| compound | system | experimental value | method | volume [Å³ per atom] |
|---|---|---|---|---|
| monoclinic zinc tungstate | -2% [010] uniaxial strain | unstrained ZnWO4 (P2/c): volume 11.03 Å³/atom (diffraction) | r2SCAN meta-GGA | 11 |